DFT results

## Mg16Ge7Si8CN32 (No. 1)
r2SCANh results
calculated band gap: 3.54 eV

## HgZn2Se3 (Cc)
DD-r2SCANH with spin-orbit coupling results
calculated band gap: 1.48 eV

## orthorhombic CaTiO3 (No. 62)
PBE0 results
calculated band gap: 4.68 eV
experiment: band gap = 3.5 eV (orthorhombic perovskite)

## pyrite-type CdS2 (Pa-3)
DD-r2SCANH with spin-orbit coupling results
calculated band gap: 2.53 eV

## Gd2HgO4 (No. 12)
HSE results
calculated band gap: 3.70 eV

## Cu4ZrS4 (No. 121)
HSE results
calculated band gap: 1.64 eV

## LiCu2SbS4 (No. 121)
DD-r2SCANH with spin-orbit coupling results
calculated band gap: 1.01 eV

## Sc2Zr5O13 (No. 146)
GGA-PBEsol results
calculated band gap: 3.81 eV

## Sc7In8NbF48 (No. 148)
HSE results
calculated band gap: 2.22 eV

## Na2CaSnS4 (No. 82)
HSE results
calculated band gap: 3.61 eV

## C4S6 (No. 14)
HSE results
calculated band gap: 2.33 eV

## Cu4Rh3Sb(SO4)8 (C2/m)
HSE results
calculated band gap: 1.77 eV

## BaCa2In6O12 (No. 174)
HSE results
calculated band gap: 3.65 eV

## BePbP2 (No. 122)
DD-r2SCANH with spin-orbit coupling results
calculated band gap: 0.60 eV

## HfMnAs (No. 62)
r2SCAN+rVV10 results
calculated band gap: 0.00 eV

## BaSe2O5 (P21/c)
HSE results
calculated band gap: 5.10 eV

## Bi3Te2S2 (No. 166)
r2SCAN+rVV10 results
calculated band gap: 0.00 eV

## β-CdP2 (P43212), start: r²SCAN
GW (G₀W₀@r2SCAN) results
calculated band gap: 2.21 eV
experiment: band gap = 2.02 eV (single crystal, 293 K)

## Ca2PtO4 (No. 65)
HSE results
calculated band gap: 3.11 eV

## HoFeO3 (Pnma)
r2SCAN+U results
remark: 4f levels left out
calculated band gap: 2.69 eV
experiment: optical gap = 2.07 eV (taking the gap as direct, at room temperature, from a Tauc plot of absorbance, on a polycrystal)

## δ-GaSe (No. 186)
DD-r2SCANH with spin-orbit coupling results
calculated band gap: 2.20 eV
experiment: GaSe (P63mc): band gap = 3.5 eV (film, 1 layer, 77 K, scanning tunnelling spectroscopy)

## half-Heusler NbRuSb
r2SCAN+rVV10 results
calculated band gap: 0.56 eV

## Sc2InS4 (No. 227)
r2SCANh results
calculated band gap: 0.00 eV

## double perovskite La2MgIrO6
r²SCAN results
calculated band gap: 0.29 eV